{"compound": "ZnBaSi", "space_group": "P63/mmc", "system": "biaxial ε∥ = +2.4%, (10-10) plane", "experiment": "unstrained ZnBaSi (P63/mmc): volume = 26.90 Å³/atom (diffraction)", "method": "PBEsol", "average volume per atom [A^3/atom]": 26.8}
{"compound": "NiPd2IrSi4", "space_group": "Pm", "method": "PBEsol", "average volume per atom [A^3/atom]": 13.8}
{"compound": "Sn3Pd12Sb", "space_group": "Fmm2", "method": "PET-MAD-S 1.6 (machine-learned potential)", "average volume per atom [A^3/atom]": 16.1}
{"compound": "AuV", "space_group": "P4/mmm", "system": "+3% axial strain in the [001] direction", "method": "r²SCAN", "average volume per atom [A^3/atom]": 15.3}